Calculated properties

According to PET-MAD-S 1.6 (machine-learned potential), K4InTaCl12 [R-3m] (remark: without LO-TO splitting) has a top zone-centre optical mode of 373 cm-1.
According to PBEsol, TiGeO$_{4}$ [Cmmm] (at p = 7.5 GPa) (remark: without LO-TO splitting) has a top zone-centre optical mode of 837 cm-1.
According to Stillinger-Weber (force field), Cd$_{6}$S$_{3}$Se$_{2}$Te [P3m1] (remark: without LO-TO splitting) has a top zone-centre optical mode of 364 cm-1.
According to PBEsol, LuInGa$_{2}$O$_{6}$ [P$\bar{3}$m1] (remark: without LO-TO splitting) has a top zone-centre optical mode of 681 cm-1.
At the PBEsol level, Os [P63/mmc] (+3% biaxial strain in the (11-20) plane, other dimensions held) (remark: without LO-TO splitting) shows a top zone-centre optical mode of 172 cm-1.
According to r2SCAN, AlGa3N4 [P3m1] (-2.25% uniaxial strain along [11-20], other dimensions held) (remark: without LO-TO splitting) has a top zone-centre optical mode of 796 cm-1.
According to PBEsol, In2NP [Pmn21] (remark: without LO-TO splitting) has a top zone-centre optical mode of 500 cm-1.
According to PBE+D3(BJ), ordered AlAs$_{0.4}$Sb$_{0.6}$ [I$\bar{4}$m2] (ε$_{biax}$ = +1% in the (001) plane) (remark: without LO-TO splitting) has a top zone-centre optical mode of 355 cm-1.
According to PBE, CuAu-ordered Ga2AsSb [P-4m2] (remark: without LO-TO splitting) has a top zone-centre optical mode of 219 cm-1.
At the PBEsol level, BaCaZr2O6 [Fm-3m] (remark: without LO-TO splitting) shows a top zone-centre optical mode of 838 cm-1.
According to PET-OMat-S (machine-learned potential), ZnGeN$_{2}$ (zinc germanium nitride) [R3m] (at p = 10 GPa) (remark: without LO-TO splitting) has a top zone-centre optical mode of 778 cm-1. Measurements on ZnGeN2 (Pna21) at ambient pressure find a highest zone-centre phonon of 785.9 cm⁻¹ (single crystal, polarized micro-Raman).
At the PET-OMat-S (machine-learned potential) level, ZrTaCo6Al4 [Pmm2] (remark: without LO-TO splitting) shows a top zone-centre optical mode of 355 cm-1.
According to GFN1-xTB (tight binding), B$_{2}$NP [R3m] ((0001) biaxial strain, ε$_{∥}$ = +2%, ε$_{⊥}$ = 0) (remark: without LO-TO splitting) has a top zone-centre optical mode of 930 cm-1.
According to PET-OMat-S (machine-learned potential), TaW$_{2}$N$_{3}$ [P$\bar{6}$m2] (remark: without LO-TO splitting) has a top zone-centre optical mode of 486 cm-1.
At the PET-OMat-S (machine-learned potential) level, MnFe$_{2}$Ni [C2/m] (remark: without LO-TO splitting) shows a top zone-centre optical mode of 272 cm-1.
According to MACE-MPA-0 (machine-learned potential), BAlSb$_{2}$ [P$\bar{4}$m2] (-1.2% uniaxial strain parallel to [110]) (remark: without LO-TO splitting) has a top zone-centre optical mode of 411 cm-1.